Computed values

r2SCAN+rVV10 run on Nb₃Mn (space group Cmmm) finished: average volume per atom = 16.1 Å³/atom
PBEsol+D3(BJ) run on BaCaI₄ (space group Cmmm) finished: average volume per atom = 45.7 Å³/atom
PET-OMAD-S (machine-learned potential) run on HgScAu2Si2 (space group P-6m2) finished: average volume per atom = 17.8 Å³/atom
r2SCAN run on NaTlAg₂Te₂ (space group P3̄m1) finished: average volume per atom = 28.4 Å³/atom
r2SCAN+D3(BJ)-ATM run on SrMgPtGe₂ (space group I4̄m2) finished: average volume per atom = 20.2 Å³/atom
LDA run on Sc₂HfAu₂ (space group P3̄m1) finished: average volume per atom = 20.8 Å³/atom
r2SCAN+SOC run on La₂AgAu (space group R3̄m) finished: average volume per atom = 30.6 Å³/atom
r2SCAN+D3(BJ) run on β-InSe (space group P63/mmc), -1% uniaxial strain along [11-20] finished: average volume per atom = 29.5 Å³/atom
rVV10 run on In₂ZrF₆ (space group P3̄m1), ε_biax = -2.4% in the (0001) plane finished: average volume per atom = 17.2 Å³/atom
PBEsol run on Na₂LiS₃ (space group Cm) finished: average volume per atom = 21.5 Å³/atom
HSE06 run on BaSrTiTe2Se2 (space group P21) finished: average volume per atom = 34.6 Å³/atom
AM05 run on MoSi₅C₆ (space group P3m1) finished: average volume per atom = 10.7 Å³/atom
r2SCAN+D3(BJ) run on ZrTiS₄Br₄ (space group C2) finished: average volume per atom = 25.3 Å³/atom
PET-OMat-S (machine-learned potential) run on Cd3ZnTe3S (space group Pmm2), -2% uniaxial strain along [001] finished: average volume per atom = 31.6 Å³/atom
optPBE-vdW run on W₂S₃Se (space group Pm) finished: average volume per atom = 19.7 Å³/atom
PBEsol run on GaAl₃N₂As₂ (space group Cmm2) finished: average volume per atom = 15.8 Å³/atom
optPBE-vdW run on platinum digermanide (space group Pnnm) finished: average volume per atom = 18.6 Å³/atom [measured: volume = 17.39 Å³/atom (diffraction)]
HISS run on Pd₃Ge (space group Pm3̄m) finished: average volume per atom = 14.6 Å³/atom
PET-OMat-S (machine-learned potential) run on Ti₄CoP (space group I422) finished: average volume per atom = 14.7 Å³/atom
PBEsol run on Cd₄SeO₃ (space group P4̄3m) finished: average volume per atom = 18.7 Å³/atom
SG4 run on In₂Al₂N₃As (space group Cmm2), external pressure of 4.5 GPa finished: average volume per atom = 14.8 Å³/atom
SCAN run on TiIrCo₂ (space group P4/mmm) finished: average volume per atom = 12.0 Å³/atom
HSE06+D3(BJ) run on cinnabar (HgS) (space group P3221), -0.8% biaxial strain in the (11-20) plane finished: average volume per atom = 22.7 Å³/atom [measured: unstrained HgS (P3221): volume = 23.55 Å³/atom (diffraction)]
mBEEF run on KO₈ (space group I4mm) finished: average volume per atom = 15.8 Å³/atom
r2SCAN+rVV10 run on InGa3SbAs3 (space group Pm) finished: average volume per atom = 25.3 Å³/atom
PBEsol run on Mg4SSe3 (space group Pm-3m), -0.8% uniaxial strain along [110] finished: average volume per atom = 19.4 Å³/atom
r2SCAN+rVV10 run on Ge5SiC2 (space group R3m) finished: average volume per atom = 16.6 Å³/atom
MACE-MPA-0 (machine-learned potential) run on Ca₂Mg₂Ag₃AuZn₂ (space group C2) finished: average volume per atom = 21.9 Å³/atom
BEEF-vdW run on MgZr₄Cu (space group P4/mmm) finished: average volume per atom = 21.4 Å³/atom
HSE06 run on SrLiSb (space group P6̄m2) finished: average volume per atom = 28.7 Å³/atom [measured: SrLiSb (Pnma): volume = 27.29 Å³/atom (diffraction)]
AM05 run on Zr₂N₂Se (space group P6₃/mmc), ε_biax = +0.5% in the (0001) plane finished: average volume per atom = 15.0 Å³/atom
r2SCAN run on Cs₂TaOBr₄Cl (space group I4mm) finished: average volume per atom = 33.9 Å³/atom